DFT results

Task: estimate the r2SCAN result for CuHg2BS4 (I-4).
Answer: κL along the highest-κ direction at 300 K (r2SCAN, BTE) 0.87 W/m-K

Task: estimate the r2SCAN result for Cu2MgSiSe2S2 (C2).
Answer: lattice thermal conductivity along the a axis at 300 K from the Boltzmann transport equation with r2SCAN 4.54 W/m-K, component of the lattice thermal conductivity tensor along b at 300 K (DFT-r2SCAN, BTE) 4.50 W/m-K, c-axis κ_lat at 300 K from first-principles Boltzmann transport (r²SCAN) 4.76 W/m-K, MFP below which phonons contribute 50% of κ_lat at 300 K (r²SCAN, BTE) 133.8 nm, isotopically pure average lattice thermal conductivity at 300 K (r2SCAN, BTE) 4.53 W/m-K and four-phonon scattering fraction for heat-carrying modes at 300 K from the Boltzmann transport equation with r2SCAN 12.3 %

Task: estimate the r2SCAN result for AgAu7 (No. 225).
Answer: net spin moment 0.00 μ_B/atom

Task: estimate the r2SCAN+U result for LaMoO3 (No. 62) (temperature: 300) (remark: without scattering by spins).
Answer: r2SCAN+U Boltzmann-transport lattice thermal conductivity κl along the highest-κ direction at 300 K 5.43 W/m-K, κl,avg (300 K, isotopically pure, BTE, r²SCAN+U) 5.31 W/m-K, a-axis lattice thermal conductivity κ_lat at 300 K (r2SCAN+U, phonon BTE) 5.30 W/m-K, lattice thermal conductivity along the b axis at 300 K (BTE, r2SCAN+U) 5.05 W/m-K and r²SCAN+U Boltzmann transport lattice thermal conductivity κ_lat along [001] at 300 K 5.43 W/m-K

Q: What does TASK give for Sr2SnO4 (No. 64)?
A: The calculated E_gap is 4.65 eV.
Experimentally, it has an optical gap of 4.6 eV (roughly, at an unstated temperature, by optical absorption).

Q: What does r2SCAN give for In3GeO6 (No. 148)?
A: The crystallographic density Dx is 6.77 g/cm3, the E_hull (compound itself excluded from the hull) is 132 meV per atom, the cohesive energy (E_coh) is 4.48 eV atom⁻¹ and the density of states at the Fermi level is 0.09 per eV per atom.

Task: estimate the r2SCAN result for La2Ni2Rh (No. 71).
Answer: cell volume per atom 19.6 Å³/atom

Q: What does HSE06 give for AgCd2AlTe4 (No. 121)?
A: The phonon thermal conductivity in the direction of highest conductivity at 300 K from HSE06 Boltzmann transport calculations is 2.62 W/m-K.